Calculated properties

| Compound | Space group | Case | Theory | Remark | Cell volume per atom [Å³ per atom] | measured |
|---|---|---|---|---|---|---|
| GeSi5 | Imm2 | - | r2SCAN meta-GGA | - | 20 | - |
| RhCdTlCl6 | P312 | (10-10)-plane biaxial strain: -1% | HISS+SOC | - | 28 | - |
| InSiTe3 | P-31m | (0001)-plane biaxial strain: +0.8% | HSE06+D3 | - | 32 | - |
| In4RhIrSr2 | Amm2 | - | vdW-DF2 | doubtful: it relaxed to a cell whose proportions differ from the given one's by over 8% | 27 | - |
| In2Ga2N3Sb | R3m | - | DFT-LDA | - | 17 | - |
| W4Si3Ge5 | Imm2 | at 5 GPa | GGA-PBEsol | - | 14 | - |
| L21 GaMnRu2 | - | - | r2SCAN meta-GGA | not the ground state | 13 | - |
| TeO3 | Pnma | - | SOGGA11 | - | 13 | TeO3 (R-3c): volume = 11.27 Å³/atom (diffraction) |